Compound  Space group  System  Method  Result  measured
Ni2AsSb  P-6m2  at 6 GPa  PBEsol  lattice constant a 3.713 Å; lattice constant c 4.961 Å; density 8.803 g/cm³; mean distance to the nearest neighbour 2.424 Å; shortest distance from Ni to its first shell of neighbours 2.372 Å; longest distance from Ni to its first shell of neighbours 2.589 Å  -
CrPt2CoO4  C2/m  -  PBEsol  lattice constant a 12.12 Å; lattice constant b 2.856 Å; lattice constant c 4.891 Å; density 11.19 g/cm³; mean distance to the nearest neighbour 1.933 Å; β of the conventional cell 98.00 °  -
Cd5HgSe3Te3  Cm  -0.5% uniaxial strain along [100]  PBEsol  lattice constant a 7.678 Å; lattice constant b 13.40 Å; lattice constant c 7.716 Å; density 6.122 g/cm³; mean distance to the nearest neighbour 2.680 Å; shortest distance from Te to its first shell of neighbours 2.773 Å  -
NaZnHCl2  Pmmm  at 5 GPa  PBE  lattice constant a 3.351 Å; lattice constant b 3.457 Å; lattice constant c 6.905 Å; density 3.327 g/cm³; mean distance to the nearest neighbour 2.263 Å  -
GeSn3  C2/m  at 2 GPa  r2SCAN  lattice constant a 14.70 Å; lattice constant b 4.433 Å; lattice constant c 7.689 Å; density 5.771 g/cm³; mean distance to the nearest neighbour 2.638 Å; mean distance from the Sn site to its 4 nearest neighbours 2.752 Å  -
Ge2Si3  R-3m  -  r2SCAN  lattice constant a 3.908 Å; lattice constant c 47.83 Å; density 3.614 g/cm³; mean distance to the nearest neighbour 2.378 Å  -
LaYAl2O6  I-42m  -0.5% uniaxial strain along [001]  PBEsol  lattice constant a 5.266 Å; lattice constant c 7.500 Å; density 6.033 g/cm³; mean distance to the nearest neighbour 1.989 Å; shortest distance from O to its first shell of neighbours 1.875 Å; longest distance from O to its first shell of neighbours 1.901 Å  -
CuTiSn  P63mc  -  PBE  lattice constant a 4.414 Å; lattice constant c 6.067 Å; density 7.466 g/cm³; mean distance to the nearest neighbour 2.660 Å  a = 4.397, c = 6.017 Å (powder)
LiBeP  P4/nmm  -  PBE  lattice constant a 3.605 Å; lattice constant c 5.994 Å; density 2.000 g/cm³; mean distance to the nearest neighbour 2.344 Å; shortest distance from P to its first shell of neighbours 2.228 Å; longest distance from P to its first shell of neighbours 2.228 Å  a = 3.617, c = 6.032 Å (anti-PbFCl type), density 1.98 g/cm³ (anti-PbFCl type)
Ag3Al5  Amm2  +1.5% uniaxial strain along [001]  PBEsol  lattice constant a 2.878 Å; lattice constant b 7.946 Å; lattice constant c 11.41 Å; density 5.835 g/cm³; mean distance to the nearest neighbour 2.785 Å; shortest distance from Al to its first shell of neighbours 2.771 Å  -
In2BSb3  P-3m1  +1% biaxial strain in the (11-20) plane  r2SCAN  lattice constant a 3.485 Å; lattice constant c 14.14 Å; density 6.817 g/cm³; mean distance to the nearest neighbour 2.896 Å; shortest distance from In to its first shell of neighbours 3.354 Å; longest distance from In to its first shell of neighbours 3.583 Å  -
Ni2CuInSb  P3m1  -  PBEsol  lattice constant a 4.155 Å; lattice constant c 5.209 Å; density 8.903 g/cm³; mean distance to the nearest neighbour 2.515 Å  -
GaAlNAs  Pmm2  -2% uniaxial strain along [001]  PBEsol  lattice constant a 3.536 Å; lattice constant b 3.642 Å; lattice constant c 4.949 Å; density 4.838 g/cm³; mean distance to the nearest neighbour 2.090 Å; shortest distance from As to its first shell of neighbours 2.356 Å  -
GaAl3O6  R3  -1.5% biaxial strain in the (11-20) plane  PBEsol  lattice constant a 4.790 Å; lattice constant c 12.92 Å; density 4.727 g/cm³; mean distance to the nearest neighbour 1.856 Å; shortest distance from Al to its first shell of neighbours 1.846 Å; longest distance from Al to its first shell of neighbours 1.980 Å  -
WOSe  P-6m2  -4.5% uniaxial strain along [0001]  rev-vdW-DF2  lattice constant a 3.041 Å; lattice constant c 11.32 Å; density 10.21 g/cm³; mean distance to the nearest neighbour 2.312 Å; shortest distance from W to its first shell of neighbours 2.120 Å; longest distance from W to its first shell of neighbours 2.504 Å  -
Ti3MoSi3Ge  Pm  -  PBE  lattice constant a 5.017 Å; lattice constant b 3.630 Å; lattice constant c 7.044 Å; density 5.473 g/cm³; mean distance to the nearest neighbour 2.495 Å; β of the conventional cell 110.3 °  -
PtCu3Al6  Pm  +1% uniaxial strain along [001]  PBEsol  lattice constant a 5.011 Å; lattice constant b 4.134 Å; lattice constant c 7.239 Å; density 6.064 g/cm³; mean distance to the nearest neighbour 2.467 Å; shortest distance from Pt to its first shell of neighbours 2.476 Å  -
diopside (CaMgSi2O6)  C2/c  +2% biaxial strain in the (001) plane  LDA  lattice constant a 9.868 Å; lattice constant b 8.945 Å; lattice constant c 5.195 Å; density 3.274 g/cm³; mean distance to the nearest neighbour 1.730 Å; shortest distance from Ca to its first shell of neighbours 2.309 Å  CaMgSi2O6 (C2/c): a = 9.743, b = 8.923, c = 5.251 Å (on the paper's own axes); unstrained CaMgSi2O6 (diopside, C2/c): density 3.29 g/cm³ (single crystal)
YSc2InN4  Pmm2  -1% biaxial strain in the (001) plane  r2SCAN  lattice constant a 3.258 Å; lattice constant b 4.615 Å; lattice constant c 6.607 Å; density 5.846 g/cm³; mean distance to the nearest neighbour 2.267 Å; shortest distance from In to its first shell of neighbours 2.308 Å  -
beta-silver(I) iodide  -  -  PBEsol  lattice constant a 4.558 Å; lattice constant c 7.448 Å; density 5.819 g/cm³; mean distance to the nearest neighbour 2.791 Å  a = 4.599, c = 7.524 Å (wurtzite, 298 K), density 5.68 g/cm³ (iodyrite)
HfSi3CGe3  Pmm2  -3% biaxial strain in the (100) plane  PBEsol  lattice constant a 3.965 Å; lattice constant b 6.959 Å; lattice constant c 5.394 Å; density 5.497 g/cm³; mean distance to the nearest neighbour 2.157 Å; shortest distance from Hf to its first shell of neighbours 2.166 Å  -
PdCoOSe  R3m  -  PBEsol  lattice constant a 3.107 Å; lattice constant c 19.82 Å; density 7.829 g/cm³; mean distance to the nearest neighbour 2.057 Å  -
In8Te2Se3S3  P3m1  -  PBE+D3(BJ)  lattice constant a 4.052 Å; lattice constant c 33.39 Å; density 5.269 g/cm³; mean distance to the nearest neighbour 2.664 Å; shortest distance from Se to its first shell of neighbours 2.664 Å; longest distance from Se to its first shell of neighbours 2.669 Å  -
BaCr2V2O8  P1  -  PBE+U  lattice constant a 5.114 Å; lattice constant b 5.123 Å; lattice constant c 8.355 Å  -
copper silver selenide (AgCuSe)  Cmcm  -  r2SCAN  lattice constant a 4.078 Å; lattice constant b 7.252 Å; lattice constant c 8.136 Å; density 6.912 g/cm³; mean distance to the nearest neighbour 2.440 Å; shortest distance from Se to its first shell of neighbours 2.380 Å  AgCuSe (eucairite (orthorhombic)): density 7.887 g/cm³ (298 K, X-ray diffraction)
Mn4Se3Te  -  isolated sheet, -0.75% uniaxial strain along a shortest lattice vector  PBEsol  lattice constant a 3.604 Å; lattice constant b 7.044 Å; mean distance to the nearest neighbour 2.367 Å; height between the outermost atoms 3.328 Å; shortest distance from Se to its first shell of neighbours 2.338 Å; longest distance from Se to its first shell of neighbours 2.362 Å  -
Fe2IrNi5  I4/mmm  at 8 GPa  PBE  lattice constant a 5.016 Å; lattice constant c 7.189 Å; density 10.97 g/cm³; mean distance to the nearest neighbour 2.508 Å  -
Ni7ZnO8  Amm2  -  PBE+U  lattice constant a 4.210 Å; lattice constant b 7.159 Å; lattice constant c 11.82 Å  -
lanthanum silver oxysulfide (LaAgOS)  P3m1  -  PBE  lattice constant a 4.196 Å; lattice constant c 5.864 Å; density 5.475 g/cm³; mean distance to the nearest neighbour 2.423 Å; shortest distance from O to its first shell of neighbours 2.423 Å; longest distance from O to its first shell of neighbours 2.423 Å  LaAgOS (P4/nmm): density 6.3 g/cm³ (directly measured, not from X-ray cell, measured density)
Cs2MnFeF8  P21/c  -  PBE+U  lattice constant a 6.564 Å; lattice constant b 7.976 Å; lattice constant c 8.025 Å; β of the conventional cell 90.10 °  -
Mn2NiSSe2  P3m1  -  PBEsol  lattice constant a 3.577 Å; lattice constant c 8.639 Å; density 6.220 g/cm³; mean distance to the nearest neighbour 2.423 Å  -
beryllium carbide (Be2C)  Fm-3m  -1.5% uniaxial strain along [111]  r2SCAN  lattice constant a 4.305 Å; density 2.502 g/cm³; mean distance to the nearest neighbour 1.841 Å; shortest distance from Be to its first shell of neighbours 1.841 Å; longest distance from Be to its first shell of neighbours 1.872 Å; mean transverse strain 0.179 %  unstrained Be2C (CaF2 type, Fm-3m): a = 4.34 Å; unstrained Be2C (Fm-3m): density 2.42 g/cm³